Simulation summary

| crystal | symmetry | system | observed | functional | remark | result |
|---|---|---|---|---|---|---|
| ilmenite-type SnCaO<sub>3</sub> | - | - | SnCaO3 (Pnma): thermal conductivity = 0.0327 W/(cm K) (318.7 K, specimen density 5.08 g/cm3, 0.57% water absorption) | Boltzmann equation in r2SCAN+rVV10 | - | coherence fraction κ<sub>C</sub>/(κ<sub>P</sub> + κ<sub>C</sub>) at 300 K from r2SCAN BTE calculations 2.18 %; max-to-min anisotropy ratio of the phonon thermal conductivity at 300 K from r²SCAN BTE calculations 1.44; κ<sub>lat</sub> along the lowest-conductivity axis (T = 300 K, BTE, r²SCAN) 10.15 W/m-K; average phonon broadening relative to mode frequency at 300 K from the BTE with the r2SCAN functional 1.44 %; direction-averaged lattice thermal conductivity κ<sub>L</sub> at 300 K from dispersion-corrected r2SCAN 13.1 W/m-K |
| InYSe<sub>3</sub> | Pnma, orthorhombic | wavelength: 670, thickness: 2000, diameter: 20, bias: 3, gap: HSE06, bands: semilocal, shift: 0.5 | - | HSE06, with r2SCAN's spin-orbit correction and a shift set by hand | with an input set by hand | theoretical photodiode band gap 1.68 eV |
| Ga<sub>4</sub>SiSb<sub>2</sub>Te (102) | I-42m, tetragonal | - | - | r2SCAN+rVV10 | - | surface energy per unit area 0.8 J/m^2 |
| Sc<sub>2</sub>Si<sub>2</sub>O<sub>7</sub> | P2<sub>1</sub>/c, monoclinic | - | Sc2Si2O7 (C2/m): thermal conductivity = 9.3 W/(m K) (polycrystal, 295 K, steady-state thermoreflectance) | Boltzmann equation in r2SCAN | - | coherence fraction κ<sub>C</sub>/(κ<sub>P</sub> + κ<sub>C</sub>) at 300 K from r2SCAN BTE calculations 6.22 %; max-to-min anisotropy ratio of the phonon thermal conductivity at 300 K from r²SCAN BTE calculations 1.19; κ<sub>lat</sub> along the lowest-conductivity axis (T = 300 K, BTE, r²SCAN) 7.46 W/m-K; average phonon broadening relative to mode frequency at 300 K from the BTE with the r2SCAN functional 1.61 %; direction-averaged lattice contribution to the thermal conductivity at 300 K from Boltzmann transport theory at the r2SCAN level 7.93 W/m-K; r2SCAN orientationally averaged lattice thermal conductivity κ<sub>lat</sub> for 20 nm grains at 300 K 3.36 W/m-K |
| C15 Al<sub>2</sub>Tb | - | - | - | r2SCAN | - | K<sub>0</sub> 86 GPa |
| ZnLa<sub>2</sub>O<sub>4</sub> | Cmce, orthorhombic | - | - | r2SCANh | - | total (electronic + ionic) dielectric constant 70 |
| Co2As2O5 | P-1 | - | - | r2SCAN+U | - | shear modulus 28 GPa; Young's modulus 69 GPa |
| Mg<sub>2</sub>Ge<sub>3</sub>O<sub>8</sub> | P6<sub>3</sub>mc, hexagonal | - | - | HSE06, on the structure from r2SCAN | - | ion-clamped dielectric constant from the HSE06 hybrid functional 3.26 |
| orthorhombic InAgS<sub>2</sub> | - | - | - | DD-r2SCANH with spin-orbit coupling | - | bandgap difference (lowest direct − fundamental, DD-r2SCANH) 0.00 eV |
| MgGeP<sub>2</sub> | I-42d, tetragonal | - | - | an independent-particle absorption spectrum (r2SCAN+rVV10, shifted to HSE06's gap) | - | theoretical absorption onset offset E<sub>onset</sub> − E<sub>g</sub> 0.75 eV; birefringence value (Δn) at λ = 589 nm 0.084; n at 589 nm 3.20 |
| CdSmCsTe<sub>3</sub> | Cmcm, orthorhombic | - | - | HSEsol | 4f moments left out | net spin moment 0.0 μB per atom |
| In<sub>2</sub>CuPS<sub>2</sub> | I-4m2, tetragonal | - | - | r2SCAN | - | largest principal value of the r2SCAN BTE lattice thermal conductivity tensor at 300 K 8.74 W/m-K |
| CrB-type CoY | - | - | - | r2SCAN+DMFT at 600 K with a fixed double counting | - | visible light transmittance of a 10 nm metal film (DMFT) 23 %; band gap in the paramagnetic state (DMFT optics) 0.0 eV; ∫σ<sub>DMFT</sub>(ω)dω/∫σ<sub>band</sub>(ω)dω for ħω below 0.5 eV 102 %; α(5000 nm) from DMFT 20.7 per μm; 5000 nm optical reflectivity within DMFT 78 %; solar absorptance α<sub>s</sub> of a planar surface (DMFT) 39.3 % |
| Pd<sub>2</sub>BaSb<sub>2</sub> | P4/nmm, tetragonal | - | - | r2SCAN | - | density 8.03 g/cc; formation energy with respect to competing phases -32 meV per atom; cohesive energy (E<sub>coh</sub>) 3.93 eV per atom; electronic DOS g(E<sub>F</sub>) 0.51 per eV per atom |
| cubic spinel Fe<sub>2</sub>CoO<sub>4</sub> | - | - | saturation magnetisation = 0.5 T (inverse spinel, 298 K) | r2SCAN+U | - | highest magnetic moment on any atom 4.00 Bohr magnetons; magnetisation μ<sub>0M</sub> 1.08 T; energy advantage of parallel spin alignment over the best alternative arrangement -93 meV per magnetic atom |
| SnCoHf | P-62m, hexagonal | - | - | r2SCAN+DMFT at 600 K with a fixed double counting, paramagnetic, with an assumed rate for phonons | with mostly assumed scattering | dc resistivity ρ at T = 600 K (DMFT) 119 uOhm cm; paramagnetic DMFT Seebeck coefficient at 600 K 11 μV/K |